At the DFT (r2SCAN) level, Y5Mg4Ga in P4/mmm shows a magnetic moment per atom of 0.09 μB per atom. According to DFT (r2SCAN), Ca2Rh3IrSi4 in P-4m2 has a density of states at the Fermi level of 0.43 per eV per atom. According to r2SCAN+U, NiB4O7 in P6_522 has a mean atomic volume of 7.6 Å³ per atom. According to DFT (r2SCAN), Sc3HgO in Pm-3m has an ε′(633 nm) of 5.0 and an imaginary permittivity ε″ at 633 nm of 33. At the r2SCAN+rVV10 level, Ta3SBr7 in Cm shows an intralayer electron effective mass of 5.3 mₑ, an electron effective mass m_n* (density of states) of 3.5 mₑ, a 300 K effective density of conduction-band states N_C of 1.6e+20 cm^-3, a CB1–CB2 separation of 1.01 eV, an effective mass of holes of 7.4 mₑ and an in-plane hole effective mass of 6.9 mₑ. According to r2SCAN+rVV10, CsScThSe5 in Cmcm has a per-atom electron population of the occupied Se(4p) states of 4.6 and a barycentre of the filled part of the Se 4p band referenced to the valence band edge E_v of -2.15 eV. According to r2SCAN+rVV10, Sr6Bi3Sb in P2_1/c has a crystal density of 4.98 g cm⁻³. According to DFT (r2SCAN), BaCo2Ga3 in Cmcm has a principal component of the electric field gradient at the barium site of -14.0 ×10²¹ V/m², a Ba-site field-gradient asymmetry parameter of 0.14, a size of the Ba NMR quadrupolar coupling C_Q of 79.9 MHz, a highest nuclear quadrupole resonance frequency of barium of 40.1 MHz, a principal component of the electric field gradient at the cobalt site of 1.82 ×10²¹ V/m² and a Co-site field-gradient asymmetry parameter of 0.76. At the DFT (r2SCAN) level, Cs3Li2F6 in I4/mmm shows a mean Bader charge on cesium atoms of 0.91 e, a mean Bader charge on lithium atoms of 0.92 e and a mean Bader charge on fluorine atoms of -0.76 e. According to r2SCAN+U, MnAmSbO6 in P-31c has a magnetisation μ_0M of 0.91 T. At the DFT (r2SCAN) level, AgCuGaF6 in C2/c shows a C46 of -4.9 GPa. According to hybrid DFT (HSE06), monoclinic Tm2O3 (remark: 4f levels left out) has a calculated minimum direct band gap of 5.95 eV. Experiment gives Tm2O3 (Ia-3) a band gap of 5.4 eV (optical edge). At the hybrid DFT (HSE06) level, PaRuV2O8 in Cmmm shows a calculated bandgap of 1.56 eV. At the DFT (r2SCAN) level, Mn2Co2NiIrGa2 in P-4m2 shows a magnitude of the Mn spin magnetic moment with spin-orbit coupling of 3.35 μ_B, a magnitude of the Co spin magnetic moment with spin-orbit coupling of 1.28 μ_B, a magnitude of the Ni spin magnetic moment with spin-orbit coupling of 0.54 μ_B and a spin contribution to the total magnetic moment with SOC of 9.36 μB per formula unit. At the r2SCAN+rVV10 level, Y4BiAs2Se in P2/m shows a C44 of 64.4 GPa, a C55 of 64.9 GPa, a C66 of 52.6 GPa, a C15 of -21.2 GPa, a C25 of 19.9 GPa and a C35 of 0.7 GPa. According to DFT (r2SCAN), BiAlO3 in P2_1/c has a mean atomic volume of 13.9 Å³ per atom. According to DFT (r2SCAN), Ta3Nb2W4 in C2/m has a C44 of 59.7 GPa, a C55 of 97.1 GPa, a C66 of 67.5 GPa, a C15 of 0.1 GPa, a C25 of 4.3 GPa and a C35 of 0.2 GPa. At the r2SCAN+U level, CuMn2(PO4)3 in P-1 shows a largest spin magnetic moment in an atom-centered sphere of 3.29 μ_B. At the r2SCAN+rVV10 level, Pb(OH)Cl in C2/m shows a C46 of -1.0 GPa. According to hybrid DFT (HSE06), Tl2RhW3O12 in C2/m has a size of the largest magnetic moment inside any rhodium atomic sphere of 0.54 μ_B. According to r2SCAN+rVV10, C6H6CoN8O4 in C2/c has an opposite-spin valence band edge below the VBM of 0.65 eV and a spin splitting between the conduction band edges of 1.07 eV. According to DFT (r2SCAN), MgAg3Zn2 in Cmmm has an ε_2^inter(0.5 eV) of 99, an ε_2^inter(0.75 eV) of 48, an ε_2^inter(1 eV) of 14, an ε_2^inter(1.25 eV) of 6.2, an ε_2^inter(1.5 eV) of 4.1 and an ε_2^inter(2 eV) of 7.5. At the hybrid DFT (HSE06) level, LiY(BH4)4 in P-42m shows a calculated minimum direct band gap of 7.24 eV and a calculated band gap with SOC of 6.93 eV. At the DFT (r2SCAN) level, ScAg8Al4 in I4/mmm shows an ω_p of 4.50 eV, an rms Fermi velocity ⟨v_F²⟩^(1/2) of 6.14 ×10⁵ m/s, a ρ_0 × λ of 15.8 ×10⁻¹⁶ Ω m², a ħω_p,min of 4.44 eV, an ω_p,max of 4.61 eV and a resistivity–mean free path product along the best axis of 14.9 ×10⁻¹⁶ Ω m². According to DFT (r2SCAN), Sc6N5 in C2/m (remark: metallic, and in good metals electrons carry most of the heat) has an electronic contribution to the thermal conductivity at room temperature (Wiedemann–Franz law) of 38 W/m·K, a bulk-to-shear modulus ratio of 1.28, a longitudinal wave velocity of 9.35 km s⁻¹, a sound velocity v_T (shear mode) of 5.78 km s⁻¹, an average acoustic velocity of 6.38 km s⁻¹, a T_D of 817 K and a minimum lattice thermal conductivity of 2.2 W/m·K. According to DFT (r2SCAN), Zr6NbAl5 in P2/m has a mean Bader charge on zirconium atoms of 0.81 e, a mean Bader charge on niobium atoms of -0.60 e and a mean Bader charge on aluminum atoms of -0.85 e. According to DFT (r2SCAN), Nb2Pd9Bi in P4/mmm has an ω_p of 2.65 eV, an rms Fermi velocity ⟨v_F²⟩^(1/2) of 2.62 ×10⁵ m/s, a ρ_0 × λ of 22.4 ×10⁻¹⁶ Ω m², a ħω_p,min of 1.97 eV, an ω_p,max of 2.93 eV and a resistivity–mean free path product along the best axis of 18.6 ×10⁻¹⁶ Ω m². At the r2SCAN+rVV10 level, C18H32Cl2N2O4 in P-1 shows a per-atom electron population of the occupied N(2p) states of 3.1, a barycentre of the filled part of the N 2p band referenced to the valence band edge E_v of -7.27 eV, a per-atom electron population of the occupied Cl(3p) states of 5.1 and a barycentre of the filled part of the Cl 3p band referenced to the valence band edge E_v of -3.58 eV. At the DFT (r2SCAN) level, BaRu3Sn6 in Cmcm shows a per-atom electron population of the occupied Sn(5p) states of 2.6 and a normalized first moment of the occupied Sn 5p projected density of states about E_F of -2.96 eV. According to DFT (r2SCAN), LaScZn in P4/nmm has an ε_2^inter(3 eV) of 9.6 and an ε_2^inter(5 eV) of 4.8. At the r2SCAN+rVV10 level, Sr6RhAu in C2/m shows an ε′(633 nm) of -6.8 and an imaginary permittivity ε″ at 633 nm of 8.6. According to DFT (r2SCAN), Sr4Bi2O9 in P2_1/c has a mean Bader charge on strontium atoms of 1.62 e, a mean Bader charge on bismuth atoms of 2.54 e and a mean Bader charge on oxygen atoms of -1.28 e.